## Y2Pt3CuGe4 in P-4m2, neutral Y-on-Pt antisite (YPt) (5-fold site), 30-atom supercell
PBEsol results
mean density of states in a window of roughly ±0.4 eV centred on EF: 0.389 states/eV per atom

## Pd7SnP2Te2 in I4/mmm, Cl substitutional on Te (ClTe), 1/4 substitution
AM05 results
remark: doubtful: the average over energy may be far from the value at the Fermi level itself, and can even change the other way
mean density of states in a window of roughly ±0.4 eV centred on EF: 0.401 states/eV per atom

## BaMnPtO6 in P312, neutral Pt-on-Mn antisite, 54-atom cell
r2SCAN results
average outward movement of the atoms coordinating the defect site: 0.099 Å
displacement d_max of the most displaced host atom: 0.120 Å

## Na2BeGeCl6 in R3
r2SCAN results
elastic tensor component C44: 7.89 GPa
highest Gamma-point phonon wavenumber of the calculated cell: 709.5 cm⁻¹
ν (Hill average): 0.306
speed of sound (longitudinal, polycrystalline): 3.495 km/s
polycrystalline shear wave velocity: 1.847 km/s
Debye temperature (elastic): 210.3 K

## Ag5Al7 in P2/m
r2SCAN results
mean density of states in a window of roughly ±0.4 eV centred on EF: 0.321 states/eV per atom

## L12 PtNi3, (111) facet, film 6.2 angstroms in thickness
PBEsol+DMFT results
largest long-lived d-shell local moment in the paramagnetic state: 0.610 μB
largest unscreened (instantaneous) d-shell local moment: 1.062 μB
m*/m_band: 3.243

## ScPdIn2 in Cmcm, (001) facet, film 7.3 angstroms in thickness
HSE06 results
theoretical bandgap energy: 0.0 eV

## Zr2Ir2NiCuAl2 in P-4m2
r2SCAN results
mean density of states in a window of roughly ±0.4 eV centred on EF: 0.609 states/eV per atom

## CuBiSF2 in Cmcm, (100) facet, film 5.8 angstroms in thickness
r2SCAN results
surface energy σ: 0.5 J/m^2

## TiWO5 in Cm, (010) facet, film 9.4 angstroms in thickness
r2SCAN results
EA: 5.3 eV

## ordered In0.25Al0.75As in Pmm2, Hg substitutional on Al (HgAl) (site 2 of 2), 1/12 substitution
r2SCAN results
cell parameter a: 4.102 Å
lattice constant b: 8.190 Å
unit cell dimension c: 5.818 Å
mean distance between the dopant and its 4 nearest neighbours: 2.617 Å
per-atom volume change ΔV/V0: 1.247 %

## Sc4FeCoSi2Ge2 in Cm
SevenNet-0 (machine-learned potential) results
polycrystalline shear wave velocity: 2.702 km/s
Debye temperature (elastic): 354.1 K

## Hf6Ta4Ga5Ge in C2/m, pair in the close arrangement
PBEsol results
mean density of states in a window of roughly ±0.4 eV centred on EF: 0.462 states/eV per atom
pair interaction energy (negative = attractive): 0.028 eV

## VIr3 in P63/mmc
PET-OMat-S (machine-learned potential) results
cell volume per atom: 14 Å^3/atom
experiment: VIr3 (Pm-3m): volume 13.85 Å³/atom (diffraction)

## ordered Mg0.2Zn0.8S0.6Se0.4 in I-4m2
r2SCAN results
cell volume per atom: 21 Å^3/atom

## Au2AgSn in P4/mmm, Pt substitutional on Ag (PtAg), 1/8 substitution
PBEsol results
ΔE_sub: -0.1 eV

## ZrGeSiN4 in I212121, neutral vacancy on the N sublattice (VN) (4-fold site), 28-atom supercell
r2SCAN results
net μ_spin per cell: 1 μB
largest local magnetic moment (spin contribution): 0.074 μB

## Hf2TaGe6 in C222, (001) facet, film 13.8 angstroms in thickness
HSE06 results
mean density of states in a window of roughly ±0.2 eV centred on EF: 0.385 states/eV per atom

## ordered Sn0.4Ge0.6Te in Cm, neutral native Te interstitial (Te_i), 40-atom supercell
r2SCAN results
theoretical energy gap between occupied and unoccupied states: 0.177 eV

## Fe2Ga3 in P-3m1, (0001) facet, film 19.5 angstroms in thickness
r2SCAN results
surface energy σ: 1.8 J/m^2

## HfZr2S6 in P-31m
LDA results
heat of formation: -1.9 eV/atom

## KPH in P1
PBEsol results
cell volume per atom: 24 Å^3/atom

## YPt4GaAl2 in R-3m, neutral vacancy on the Ga sublattice (VGa), 32 atoms per supercell, pure elements as reference
PBEsol results
E_f: 1.4 eV

## CaScPt2Ga2 in P-3m1, (11-20) facet, film 6.6 angstroms in thickness
PBEsol results
vacuum work function: 3.7 eV